Benchmark for C3H7NO5 (P21/c)

Volume
- calculated, r2SCAN+rVV10: 8.12 Å³/atom
- lab: 8.75 Å³/atom (295 K, diffraction)